| compound | space group | system | method | remark | result | measured |
|---|---|---|---|---|---|---|
| Rh2Cu7 | Fmmm | - | AM05 | - | electronic density of states near the Fermi level (within about 0.2 eV) 0.708 states/eV per atom | - |
| RePd5 | Cmmm | -1.2% biaxial strain in the (001) plane | HSE06 | - | volume 14.5 A^3/atom | - |
| V₅Ge | Cmmm, no. 65 | biaxial ε∥ = -0.75%, (100) plane | PBEsol | - | volume 13.0 A^3/atom | - |
| FeAgCu2 | I-4m2 | - | MACE-MPA-0 (machine-learned potential) | - | softest optical mode frequency at q = 0 (negative if unstable) 113.5 1/cm | - |
| MgCoIrSn | F4̄3m, no. 216 | +3% biaxial strain in (110), no Poisson relaxation | vdW-DF-cx | - | electronic density of states near the Fermi level (within about 0.2 eV) 0.502 states/eV per atom; mean Fermi velocity ⟨vF⟩ 3.911 10⁵ m/s; spin polarisation of the electronic states near the Fermi level 39.77 %; maximum local spin moment 0.411 μB | - |
| Ca₄N₂HBr | R3̄m, no. 166 | - | HSE06 | doubtful: it includes the strain energy of another functional's geometry | heat of formation -1.15 eV/atom | - |
| BiSbO₄ (bismuth antimonate) | Cmc2₁, no. 36 | - | r²SCAN | - | S-wave velocity of the polycrystalline material 2.418 km/s; Debye temperature derived from elastic moduli 340.1 K | - |
| C₁₈H₁₂N₄ | P1̄, no. 2 | at p = 1.5 GPa | r2SCAN+D3(BJ) | - | maximum first-shell C–neighbour separation r_max 1.437 Å; change in cell volume -9.524 % | - |
| Ag2BrI | P4/mmm | - | LDA | - | volume 23.9 A^3/atom | - |
| SnZn7Se4Te4 | Pm | - | r2SCAN+rVV10 | - | ρ 6.564 g/cc; mean nearest-neighbour distance 2.647 Å; lattice parameter a 7.955 Å; b 3.939 Å; c-axis length 11.98 Å; ∠(a, c) of the conventional cell 109.0 ° | - |
| NbW2AgAl5 | C2 | +0.5% biaxial strain in the (100) plane | r²SCAN | - | lattice parameter a 4.466 Å; b 9.905 Å; c-axis length 6.901 Å; ρ 8.109 g/cc; mean nearest-neighbour distance 2.628 Å; d_min(Ag–first shell) 2.473 Å | - |
| ScBi4Se7 | P-3m1 | - | LDA | - | calculated electronic band gap 0.00 eV | - |
| Ba3YZn4 | P4/mmm | - | mBEEF | - | electronic density of states near the Fermi level (within about 0.2 eV) 0.735 states/eV per atom | - |
| LiAg₂TaSe₄ | I4̄, no. 82 | -4.5% [100] uniaxial strain, lateral dimensions fixed | GLLB-SC | doubtful | me* 0.70 m_0 | - |
| FeSi2 | I4/mmm | - | PBEsol | - | volume 11.5 A^3/atom | FeSi2 (P4/mmm): volume = 12.88 Å³/atom (diffraction) |
| ZnPo | P63mc | - | PBEsol+SOC | - | heat of formation -0.05 eV/atom | - |
| MnCo2Ni9 | I4/mmm | I4/mmm order with 56% unlike pairs | r²SCAN | - | electronic density of states near the Fermi level (within about 0.4 eV) 0.863 states/eV per atom; spin polarisation of the electronic states near the Fermi level -67.95 %; maximum local spin moment 3.633 μB; energy difference ΔE with respect to the P4/mmm ordered configuration -1.656 meV per atom | - |
| Ti₆In₂N | P4/mmm, no. 123 | - | PET-OMat-S (machine-learned potential) | - | heat of formation -0.56 eV/atom | - |
| Ir₂NiCuAl₂ | P4mm, no. 99 | - | r²SCAN | - | volume 12.7 A^3/atom | - |
| Ga₂AlAs₃ | I4̄m2, no. 119 | biaxial ε∥ = +1.2%, (001) plane | GFN1-xTB (tight binding) | - | strain energy Es 1.641 meV per atom; average in-plane stress (σxx + σyy)/2 (tensile > 0) 0.907 GPa | - |
| Li₂HgSiS₂Se₂ | Fmm2, no. 42 | - | GW (G0W0@r2SCAN) | - | calculated smallest valence-to-conduction band gap at the same k-point 2.992 eV | - |
| TaNiGe | P4/nmm, no. 129 | - | r²SCAN | - | ρ 12.25 g/cc; mean nearest-neighbour distance 2.453 Å; lattice parameter a 3.610 Å; c-axis length 6.495 Å; shortest distance between nickel and a neighbouring atom 2.356 Å | - |
| TaTiW₄ | C2/m, no. 12 | - | r²SCAN | - | volume 16.3 A^3/atom | - |
| V₃O₄Se₂ | P3m1, no. 156 | - | r2SCAN+D3(BJ) | doubtful | heat of formation -1.58 eV/atom | - |